When K2Zn(CN)4 (Fd-3m) is calculated with B3LYP, the C33 is 25.1 GPa, the C44 is 4.4 GPa and the C66 is 4.4 GPa.

We ran vdW-DF2 on B2 IrLu (Pm-3m) and found that its Ir spin moment is 0.00 μB.

In experiments on Sn (Fd-3m), the band gap is 0.0 eV (α, 0 K). When alpha-Sn (Fd-3m) (on the r2SCAN structure) is calculated with HSE06 with spin-orbit coupling, the calculated electronic band gap is 0.00 eV.

Measurements on MnO3Ti (R-3) find a volume of 10.89 Å³/atom (diffraction). When ilmenite-type MnO₃Ti is calculated with r2SCAN+rVV10, the volume is 10.7 Å3/atom.

When Li2O (Fm-3m) is measured, the formation enthalpy is -597.9 kJ/mol (cubic, 298.15 K). We ran HSE06 hybrid DFT on Li₂O (Fm-3m) and found that its E_f is -1.89 eV per atom.

When CuSe (P63/mmc) is measured, the volume is 19.31 Å³/atom (diffraction). We ran vdW-DF3-opt2 on klockmannite CuSe (P6₃/mmc) and found that its volume is 20.1 Å3/atom.

We ran B3LYP on rutile F₂Ni (remark: in its own antiferromagnetic order) and found that its total magnetic moment per atom is 0.00 μB per atom.

We ran B3LYP on CrO₆Sc₃ (R-3) and found that its Cr spin moment is 2.48 μB.

When Ba2CuTeO6 (C2/m) is calculated with GGA-PBEsol (remark: the highest polar mode's), the TO phonon frequency at Γ is 654 cm^-1.

We ran revPBE on MAX-phase GaNTi₂ and found that its E_f is -1.12 eV per atom.

Experiment gives AsYb (Fm-3m) a C44 of 47 GPa (NaCl structure, single crystal, Brillouin scattering). We ran rVV10 on rocksalt AsYb and found that its C33 is 146 GPa, its C44 is 17.5 GPa and its C66 is 17.5 GPa.

Experimentally, AlClO (Pmmn) has a volume of 16.71 Å³/atom (diffraction). When AlClO (Pmmn) is calculated with RPBE (remark: it relaxed far from the starting structure), the volume is 18.5 Å3/atom.

As measured, AlCo2Ti (Fm-3m) has a formation enthalpy of -220 kJ/mol (powder, 298 K, high-temperature direct synthesis calorimetry). When Heusler AlCo₂Ti is calculated with optB86b-vdW, the E_f is -0.63 eV per atom.

We ran vdW-DF2 on cyanospinel C₄HgK₂N₄ and found that its polycrystalline shear modulus G is 2.08 GPa, its orientation-averaged Young's modulus is 6.01 GPa, its isotropic Poisson's ratio is 0.442, its C11 is 21.5 GPa, its C12 is 15.3 GPa and its C13 is 15.3 GPa.

We ran GGA-PBE on TmPt3 (Pm-3m) (remark: 4f moments left out) and found that its total magnetic moment per atom is 0.00 μB per atom.

In experiments on AgTe (Pnma), the band gap is 0.73 eV (orthorhombic). We ran evGW0 on empressite (AgTe) (on the r2SCAN+rVV10 structure) and found that its calculated electronic band gap is 0.82 eV.

In the lab, V5Ge3 (P63/mcm) shows a volume of 14.23 Å³/atom (diffraction). We ran PBE0 on V5Ge3 (I4/mcm) and found that its volume is 14.2 Å3/atom.

We ran r2SCAN meta-GGA on B₄K₂O₇ (P-1) and found that its unit-cell parameter a is 6.495 Å, its unit cell dimension b is 9.594 Å and its c is 10.392 Å.

Experimentally, PtSn (P63/mmc) has a formation enthalpy of -117.2 kJ/mol (298 K, direct calorimetry). We ran vdW-DF2 on niggliite (PtSn) and found that its E_f is -0.47 eV per atom.

In the lab, Cu3Au (Pm-3m) shows a bulk modulus of 152 GPa. When L12 Cu3Au (Pm-3m) is calculated with GGA-PBE, the bulk modulus B is 142 GPa.

Measurements on CdP2Si (I-42d) find a Debye temperature of 282 K (chalcopyrite). When chalcopyrite CdP₂Si is calculated with optB86b-vdW, the v_L is 5.75 km s⁻¹, the transverse sound speed c_T is 3.14 km s⁻¹ and the Debye temperature θ_D is 372 K.

As measured, BaMoO4 (I41/a) has a bulk modulus of 56 GPa (scheelite, high-pressure synchrotron powder X-ray diffraction). When scheelite-type BaMoO₄ is calculated with r2SCAN+rVV10, the bulk modulus B is 68 GPa.

Experimentally, Mg3Cd (P63/mmc) has a = 6.31, c = 5.08 Å (D0_19). When Mg3Cd (P63/mmc) is calculated with PBE+D3, the unit-cell parameter a is 6.216 Å and the c is 4.938 Å.

Measurements on EuTe (Fm-3m) find a = 6.57 Å (rock-salt). We ran GGA-PBEsol on rock-salt EuTe (Fm-3m) and found that its unit-cell parameter a is 6.389 Å.

We ran r2SCANh on C14 Mn₂Ta (remark: in its own antiferromagnetic order) and found that its total magnetic moment per atom is 0.00 μB per atom.

Experimentally, NiS2 (Pa-3) has a bulk modulus of 109 GPa (vaesite, linear P-V fit to 4 GPa, static compression). We ran optB86b-vdW on pyrite-type NiS₂ (Pa-3) and found that its bulk modulus B is 104 GPa.

Measurements on AgIO3 (Pca21) find a volume of 15.94 Å³/atom (diffraction). We ran vdW-DF3-opt2 on AgIO₃ (Pca2₁) and found that its volume is 15.2 Å3/atom.

When rock-salt BaTe (Fm-3m) (on the r2SCAN+rVV10 structure) is calculated with HISS, the calculated electronic band gap is 2.53 eV.

We ran r2SCAN0 on zircon-type YAsO4 (I41/amd) (on the r2SCAN structure) and found that its calculated direct gap E_g^dir is 7.29 eV.

We ran BEEF-vdW on AsISe (P2₁/c) (remark: it relaxed far from the starting structure) and found that its calculated direct gap E_g^dir is 1.70 eV.

We ran revPBE on perovskite F₃MnRb and found that its Mn spin moment is 4.23 μB.

Measurements on TiS3 (P21/m) find a volume of 18.12 Å³/atom (293 K, diffraction). When TiS3 (P21/m) is calculated with MS2, the volume is 19.4 Å3/atom.